| crystal | symmetry | functional | result | lab value |
|---|---|---|---|---|
| orthorhombic Mg3RhGa | Cmcm | r²SCAN | C11 135 GPa; C12 42.3 GPa; C13 56.4 GPa; C22 124 GPa; C23 61.7 GPa; C33 120 GPa | - |
| C14 ScFe2 | P63/mmc | r2SCAN + spin-orbit coupling | magnetic anisotropy energy density 0.29 MJ/m³; anisotropy energy E_ani 0.040 meV per magnetic atom; anisotropy field Ba 0.81 T; dimensionless magnetic hardness (κ) 0.67; upper limit of the energy product 165 kJ/m³; magnetic polarization J (spin only) 0.91 T | net moment = 0.773 μB/atom (at 4 K, from magnetisation isotherms, on a powder) |
| elpasolite Rb2NaScF6 | - | r²SCAN | conduction-band effective mass 19.00 mₑ | - |
| triclinic BiCu2VO6 | P-1 | r2SCAN shifted to the HSE06 gap | direct absorption edge (α = 1 μm⁻¹) 3.50 eV; theoretical absorption onset energy minus bandgap 0.11 eV; direct absorption edge (α = 10 μm⁻¹) 3.62 eV; direct absorption coefficient at 589 nm 0.00 per μm; ideal PCE at 0.5 μm absorber thickness (direct transitions only) 1.3 % | - |
| tetragonal Sc2Pd8Te | P4/mmm | r²SCAN | mean imaginary dielectric constant ε₂ due to interband transitions at wavelengths of 800 to 2500 nm 28 | - |
| Zr2Te4O11Cl2 | P-1 | r2SCAN+rVV10 shifted to the HSE06 gap | principal refractive index at 589 nm (27° from b) 2.02; real part of the refractive index at 589 nm with the electric field 41° off the a axis 2.15; real part of the refractive index at 589 nm with the electric field 53° off the a axis 2.23 | - |
| monoclinic RbCoVCl6 | C2 | r2SCAN+U+rVV10 | average on-site plus induced spin moment μs per Co 3 μB; average on-site plus induced spin moment μs per V 2 μB | - |
| K6Br2Cl3F | C2/m | r2SCAN + spin-orbit coupling | valence-band spin splitting 0.00 meV; coefficient α of the SOC-induced valence-band spin splitting 0.00 eV Å; spin-orbit-induced spin splitting in the conduction band 0.00 meV; conduction-band spin-splitting coefficient α 0.00 eV Å | - |
| K4SrP2S8 | Ibam | r2SCAN + spin-orbit coupling | valence-band spin splitting 0.00 meV; coefficient α of the SOC-induced valence-band spin splitting 0.00 eV Å; spin-orbit-induced spin splitting in the conduction band 0.00 meV; conduction-band spin-splitting coefficient α 0.00 eV Å | - |
| monoclinic HgBrF5 | C2/c | r2SCAN+rVV10 | hole effective mass at 7° from the c* axis 1.6 mₑ; hole effective mass mh* at 7° from [100] 2.3 mₑ; effective mass of holes in the b direction 2.5 mₑ | - |
| orthorhombic barium bismuth tantalate (BaBi2Ta2O9) | Cmc21 | r²SCAN | effective mass of holes in the b direction 2.6 mₑ; mh* along c 2.7 mₑ; mh* along a 15 mₑ | - |
| Sr3PtP4 | Immm | r²SCAN | nearest-neighbour P–P distance 2.25 angstrom; NN Pt–P separation 2.41 angstrom; NN Sr–P separation 3.05 angstrom | - |
| C5H16ClN2O4PPd | P-1 | r2SCAN+rVV10 | convex hull distance ΔE_hull 131 meV/atom; cohesive energy per atom 4.13 eV per atom; volumetric mass density 2.04 g/cm3 | - |
| tetragonal Ba2PtAu3In4 | P-4m2 | r²SCAN | average Ba Bader charge 1.34 e; average Pt Bader charge -1.09 e; average Au Bader charge -1.08 e; average In Bader charge 0.41 e | - |
| CePmCl5 | P21/m | r2SCAN+U | depth of the opposite-spin VBM below the overall VBM 3.71 eV; opposite-spin CBM relative to the overall CBM 0.17 eV | - |
| triclinic C16H10BrF3N2O | P-1 | r2SCAN+rVV10 | effective mass of holes at 2° to the b-axis 8.8 mₑ; hole effective mass mh* at 9° from [100] 46 mₑ | - |
| SrLa(BO3)2 | C2/c | r²SCAN | heat of formation -2.91 eV per atom | - |
| triclinic Mn3GeS7 | P1 | r2SCAN+rVV10 | pressure derivative of the band gap -58.7 meV/GPa; theoretical slope of Eg versus the natural logarithm of volume 1.35 eV; theoretical slope of the minimum direct gap vs. ln(V/V0) 0.92 eV; d ln μ/d ln V of the magnetic moment μ 0.18; bulk modulus −V(∂P/∂V) 23.0 GPa | - |
| PrCoSi | P4/nmm | r²SCAN | heat of formation -0.63 eV per atom | - |
| CrFe2Pt | I-4m2 | r²SCAN | cell volume per atom 13.2 Å^3/atom | - |
| CaMgAu | Pnma | r²SCAN | NN Mg–Au separation 2.81 angstrom; NN Ca–Au separation 3.13 angstrom | - |
| monoclinic NaCSO3Cl3·H2O | P21/c | r2SCAN+rVV10 | B/G ratio 2.26; longitudinal sound velocity 3.55 km/s; transverse elastic wave velocity vt 1.87 km/s; average sound velocity 2.09 km/s; Debye characteristic temperature 253 K; κ_min 0.67 W/(m K) | - |
| triclinic C20H20F6PS12 | P1 | r2SCAN+rVV10 | DOS at EF 0.10 per eV per atom | - |
| cubic Mg2RhPt | Fm-3m | r²SCAN | theoretical band gap Eg 0.00 eV | - |
| tetragonal ScV2Al4 | I4/mmm | r²SCAN | magnitude of the V quadrupole coupling constant 7.62 MHz; V NQR frequency ν_NQR (highest line) 1.63 MHz; electric field gradient Vzz at Al -2.50 ×10²¹ V/m²; aluminum electric field gradient (EFG) asymmetry parameter 0.45; magnitude of the Al quadrupole coupling constant 8.85 MHz; Al NQR frequency ν_NQR (highest line) 2.56 MHz | - |
| tetragonal SrPd4In8 | I4/mmm | r²SCAN | R(450 nm) 57 %; R(550 nm) 63 %; R(633 nm) 65 %; R(650 nm) 66 % | - |
| orthorhombic Sr2InAlSe5 | Cmc21 | r2SCAN + spin-orbit coupling | valence-band spin splitting 13 meV; coefficient α of the SOC-induced valence-band spin splitting 0.34 eV Å; spin-orbit-induced spin splitting in the conduction band 0.00 meV; conduction-band spin-splitting coefficient α 0.09 eV Å | - |
| RbMn(CO3)2 | P-1 | r2SCAN+U | magnitude of the Mn quadrupole coupling constant 26.9 MHz; Mn NQR frequency ν_NQR (highest line) 8.02 MHz; electric field gradient Vzz at C 2.88 ×10²¹ V/m²; carbon electric field gradient (EFG) asymmetry parameter 0.34 | - |
| tetragonal BaCa2Ga2 | I4/mmm | r²SCAN | hyperbolic bandwidth 0.00 eV; mean imaginary dielectric constant ε₂ due to interband transitions at wavelengths of 800 to 2500 nm 23 | - |
| triclinic palladium(II) hexafluoroantimonate (PdSb2F12) | P-1 | r2SCAN+rVV10 | 2p orbital population per F atom (occupied states) 5.6; DOS-weighted average of E − E_VBM over occupied F 2p states -4.27 eV | - |
| AgNiFeF6 | P-31c | HSE | theoretical band gap Eg 3.22 eV | - |
| trigonal Li2PuBr6 | P-31m | r2SCAN+rVV10 | conduction-band density-of-states effective mass 11 mₑ; 300 K effective density of conduction-band states NC 8.8e+20 cm⁻³; separation between the lowest conduction band and the next one of the same spin 0.20 eV; energy separation to the opposite-spin conduction band minimum 1.16 eV; effective mass (holes) 2.2 mₑ; DOS effective mass m*_DOS (holes) 1.4 mₑ | - |